DFT results

We ran MACE-MPA-0 (machine-learned potential) on La4Pd3Rh (Cm) and found that its heat of formation is -0.83 eV per atom.
We ran TM on YbBr2 (ytterbium dibromide) (Pbcn) (remark: doubtful: it includes the strain energy of another functional's geometry) and found that its heat of formation is -2.31 eV per atom.
We ran HSE06 on SrLaGe4 (I-4m2) (remark: doubtful: it includes the strain energy of another functional's geometry) and found that its heat of formation is -0.60 eV per atom.
When CoAg2Cu (R3m) is calculated with r2SCAN, the heat of formation is 0.24 eV per atom.
We ran PET-OMat-S (machine-learned potential) on InAlSe3 (Cc) and found that its heat of formation is -0.69 eV per atom.
We ran rVV10 on ZrTiS2Se2 (Cm) and found that its heat of formation is -1.37 eV per atom.
We ran rVV10 on TiCr2S6 (C2/m) and found that its heat of formation is -0.94 eV per atom.
When α-quartz GeO2 (P3121) is calculated with r2SCAN, the heat of formation is -1.78 eV per atom. Experimentally, GeO2 (P3121) has a formation enthalpy of -550 kJ/mol, or -1.9 eV/atom (298 K, thermochemical tables).
When In3AlSb4 (Amm2) is calculated with LAK (remark: doubtful: it includes the strain energy of another functional's geometry), the heat of formation is -0.28 eV per atom.
We ran PBEsol on PbTiAlSnO6 (Pm) and found that its heat of formation is -2.22 eV per atom.
When InGaSbAlAs4 (I-4) is calculated with PET-OMat-S+D3(BJ) (machine-learned potential), the heat of formation is -0.03 eV per atom.
We ran rVV10 on VSn2S6 (R-3) and found that its heat of formation is -0.59 eV per atom.
We ran PBEsol+D3(BJ) on Cs2TlAs (P21/m) (remark: doubtful: it includes the strain energy of another functional's geometry) and found that its heat of formation is -0.34 eV per atom.
We ran PBEsol on Sr4P2ClBr (P2/m) and found that its heat of formation is -1.67 eV per atom.
We ran r2SCAN+rVV10 on HfCo2Ga (P63/mmc) and found that its heat of formation is -0.28 eV per atom.
We ran PBEsol on LiRuO3 (C2/m) and found that its heat of formation is -1.36 eV per atom.